ordered K0.5Na0.5H (P4/mmm), +3% shear deformation between [110] and [001] by LDA (remark: without LO-TO splitting) => maximum zone-center phonon frequency (no LO-TO splitting) 856 cm⁻¹
Cs4N3Cl3 (Cm) by PBEsol => calculated bandgap energy 2.3 eV
Sn4Se3S (Pm-3m), on the lattice of Pb4Se3S by CHGNet 0.3.0 (machine-learned potential) (remark: without LO-TO splitting) => maximum zone-center phonon frequency (no LO-TO splitting) 45 cm⁻¹
HfTaNbC3 (P-3m1), P-3m1 configuration, 0% heteroatomic pairs by PET-OMat-S (machine-learned potential) => ΔE vs. P3m1 order 12.27 meV atom⁻¹
ordered Hf0.75Ti0.25SeTe, two-dimensional crystal by PBE (remark: doubtful) => work function Φ 4.9 eV
CsRbAgBiCl6 (F-43m) by HSE06 => calculated bandgap energy 2.8 eV
luzonite-type In0.25Ga0.75As by r2SCAN => softest optical mode frequency at q = 0 (negative if unstable) 66.57 cm⁻¹
Pd3Fe (R-3m), at the lattice parameters of Ni3Fe by optB86b-vdW => magnetic moment per atom 0.7 μB/atom; vs experimental value: unstrained Pd3Fe (Cu3Au type, Pm-3m): saturation moment per atom = 1.1 μB (polycrystal, atomically ordered, extrapolated to 0 K, magnetisation)
Mo3AlC2 (P63/mmc) by PBEsol => electronic density of states near the Fermi level (within about 0.4 eV) 0.706 states/eV per atom
MnZnO2 (P3m1) by MACE-MPA-0 (machine-learned potential) (remark: not the ground state; without LO-TO splitting) => maximum zone-center phonon frequency (no LO-TO splitting) 465 cm⁻¹
PSN (P4/mmm), at the lattice parameters of Ba2ScNbO6 by PBE => calculated Eg^dir 1.550 eV; vs experimental value: unstrained Pb2ScNbO6 (alloy, Pm-3m): band gap = 3.2 eV (optical absorption edge)
PtTe2 (P-3m1) by r2SCAN+rVV10 => density of states at the Fermi level 0.421 states/eV per atom
ordered Ba0.5Sr0.5HfO3 (Imm2) by mBJ (remark: doubtful) => reciprocal of the direction-averaged inverse hole effective mass 2.671 m_0
Pb2CdF6 (I4/mmm) by r2SCAN+rVV10 => enthalpy of formation -2.5 eV per atom
Li3Ga (Fm-3m), -0.5% uniaxial strain along [111] by MACE-MPA-0 (machine-learned potential) => average volume per atom 16 Å³/atom
ordered CdSe0.5S0.25Te0.25 (Pmm2) by r2SCAN => CBM effective mass 0.10 m_0
germanium carbide (P3m1), (0001) in-plane biaxial strain of -4.5% by PBEsol => reciprocal of the direction-averaged inverse hole effective mass 0.486 m_0, elastic strain energy 81.87 meV atom⁻¹, mean in-plane stress σ∥ (positive = tensile) -26.69 GPa
ordered Ti0.2Zr0.8O2 (I4/mmm) by MACE-MPA-0 (machine-learned potential) => softest optical mode frequency at q = 0 (negative if unstable) -186.3 cm⁻¹
ordered W0.5Mo0.5S1.5Te0.5 (P3m1), (0001) in-plane biaxial strain of +2% by PBE+D3(BJ) => strain component in the direction normal to (0001) -0.683 %
Pt3Zn3SnSb (Pmm2), (100) biaxial strain, ε∥ = +1.5%, ε⊥ = 0 by PBE => electronic density of states near the Fermi level (within about 0.2 eV) 0.309 states/eV per atom, elastic strain energy 5.344 meV atom⁻¹, mean in-plane stress σ∥ (positive = tensile) 3.206 GPa
In2GaP2As (Imm2) by MACE-MPA-0 (machine-learned potential) => Hill-averaged shear modulus GH 29.40 GPa, aggregate Young's modulus Y (VRH) 76.89 GPa, Poisson's ratio νH in the Hill approximation 0.307, estimated Vickers hardness (empirical correlation) 4.440 GPa, longitudinal wave velocity of the polycrystalline aggregate 4.739 km/s, transverse acoustic velocity vT in polycrystalline form 2.499 km/s
HInO2 (Pmn21), ε_[001] = +1.5%, uniaxial by PBEsol (remark: doubtful) => reciprocal of the direction-averaged inverse hole effective mass 1.673 m_0
BAlN2 (C2) by HSE06@PBE => calculated bandgap energy 4.0 eV
BiSb3Se3Te3 (R3m), +1.6% uniaxial strain along [100] by PET-MAD-S 1.6+D3(BJ) (machine-learned potential) => elastic strain energy 1.158 meV atom⁻¹, uniaxial normal stress (compression negative) 0.752 GPa
Nb2TiVO8 (Pmmm), (001) in-plane biaxial strain of -1.5% by MACE-MPA-0 (machine-learned potential) => average volume per atom 11 Å³/atom
cubic perovskite rubidium trifluorozincate, +2.25% shear deformation between [110] and [001] by PBE => elastic strain energy 0.866 meV atom⁻¹, shear stress component 0.832 GPa
ordered In0.5Al0.5Sb (R-3m) by r2SCAN => calculated bandgap energy 0.0 eV
ordered Sc0.25In0.5Ga0.25N (Cm), (001) in-plane biaxial strain of -1% by LDA (remark: doubtful) => reciprocal of the direction-averaged inverse hole effective mass 1.110 m_0
InB6As7 (Fmm2) by GFN1-xTB (tight binding) => electronic density of states near the Fermi level (within about 0.4 eV) 0.084 states/eV per atom
ordered Hf0.5Zr1.5NbN3 (P3m1) by r2SCAN+SOC (remark: doubtful: it includes the strain energy of another functional's geometry) => enthalpy of formation -1.6 eV per atom
indium metal (P63/mmc) by LDA => average volume per atom 25 Å³/atom; vs experimental value: In (I4/mmm): volume = 26.14 Å³/atom (diffraction)
CaSn2CdO4 (Pm) by HSE06@PBE => calculated Eg^dir 2.109 eV